Simulation summary

crystal & symmetry & case & functional & remark & result & experiment \\
\hline
Al2BP3 & I-4m2 & -1% uniaxial strain along [100] & PET-OMat-S (machine-learned potential) & - & energy difference ΔE with respect to the unstrained lattice 0.933 meV/atom; uniaxial normal stress (compression negative) -1.650 GPa & - \\
CdTe (cadmium telluride) & - & -0.5% biaxial strain in the (001) plane & GGA-PBEsol & - & theoretical E_gap 0.62 eV & unstrained CdTe (zinc blende, F-43m): band gap = 1.5 eV \\
MgCd5 & P-62m & - & GGA-PBEsol & - & bulk modulus K 57 GPa & - \\
zinc-blende Si0.5Ge0.5 & - & -0.5% biaxial strain in the (001) plane & GGA-PBEsol & - & bulk modulus K 83 GPa & - \\
GaInP2 & P3m1 & - & GGA-PBEsol & - & CBM effective mass 0.09 m_e & GaInP2 (alloy, F-43m): electron mass = 0.092 m_e (film, optically detected cyclotron resonance) \\
D022 titanium trialuminide & - & +0.8% uniaxial strain along [001] & LDA & - & average DOS within approximately ±0.2 eV of the Fermi level 0.402 states/eV per atom; mean carrier speed at the Fermi energy 4.878 10⁵ m/s; energy difference ΔE with respect to the unstrained lattice 0.617 meV/atom; uniaxial normal stress (compression negative) 1.846 GPa & - \\
ZrPt2Si2 & I4/mmm & - & PET-OMAD-S (machine-learned potential) & - & bulk modulus K 187 GPa & - \\
ordered Ga0.75Al0.25P & I-42m & on the lattice of Ga3AlAs4 & GGA-PBEsol & - & CBM effective mass 0.09 m_e & - \\
vacancy-ordered double perovskite Rb2PtCl6 & Fm-3m & on the lattice of Cs2PtCl6 & GGA-PBEsol & - & polycrystalline Poisson's ratio ν (Hill average) 0.206; polycrystalline longitudinal elastic wave velocity vl 1.941 km s⁻¹; transverse acoustic velocity vT in polycrystalline form 1.181 km s⁻¹; θD from the mean sound velocity 125.8 K & - \\
CdZn2SSe2 & I-4m2 & - & GGA-PBEsol & doubtful & mean clamped-ion dielectric constant 7.292; orientationally averaged refractive index in the long-wavelength limit 2.700 & - \\
half-Heusler TiNiSi & - & +2.4% uniaxial strain along [001] & GGA-PBEsol & - & theoretical E_gap 0.70 eV & - \\
HfSiS4 & I41/amd & - & MACE-MPA-0 (machine-learned potential) & without LO-TO splitting & highest optical phonon frequency at Γ 521 cm^-1 & - \\
LiPGeO4 & I-4 & on the lattice of LiBGeO4 & HSE06@PBE & - & theoretical E_gap 3.47 eV & - \\
cubic cadmium selenide & F-43m & -0.8% uniaxial strain along [001] & GGA-PBEsol & - & hole effective mass (harmonic mean over directions) 0.120 m_e; G_Hill 15.31 GPa; aggregate Young's modulus Y (VRH) 41.86 GPa; energy difference ΔE with respect to the unstrained lattice 0.148 meV/atom; uniaxial normal stress (compression negative) -0.165 GPa & CdSe (F-43m): Young's modulus = 53 GPa (film, on GaSb (211)B substrate, nanoindentation); unstrained CdSe (P63mc): hole mass = 0.6 m_e, shear modulus = 15.3 GPa \\
B2 MgAg & Pm-3m & at 2.5 GPa & GGA-PBEsol & - & C44 61.78 GPa; polycrystalline Poisson's ratio ν (Hill average) 0.317; polycrystalline longitudinal elastic wave velocity vl 4.522 km s⁻¹; transverse acoustic velocity vT in polycrystalline form 2.339 km s⁻¹; θD from the mean sound velocity 302.4 K & MgAg (B2, Pm-3m) at ambient pressure: C44 = 48 GPa (single crystal, 298 K) \\
BeHfSi & P63/mmc & - & HSEsol & - & theoretical E_gap 0.00 eV & - \\